DFT results

| formula | space group | theory | average volume per atom [Å³/atom] | expt. |
|---|---|---|---|---|
| ordered Ca₀.₈Sr₀.₂O | I4/m, tetragonal | PET-MAD-S 1.6 (machine-learned potential) | 14.5 | - |
| NiAs-type SnCu | P6₃/mmc, hexagonal | optB88-vdW | 20.5 | volume 19.33 Å³/atom (diffraction) |
| Rb₂PtC₂ | P-3m1, trigonal | DFT (PBEsol) | 25.6 | volume 26.08 Å³/atom (diffraction) |
| BaCu₂SiSe₂Te₂ | C2, monoclinic | DFT (r2SCAN) | 27.6 | - |